Ga₂Te₅ (#87) / PBEsol / cell volume per atom 30.1 Å3/atom
AgCuS (Cmcm), +1.5% biaxial strain in the (001) plane / PBE / cell volume per atom 19.5 Å3/atom [experiment: unstrained AgCuS (Cmcm): volume 18.00 Å³/atom (diffraction)]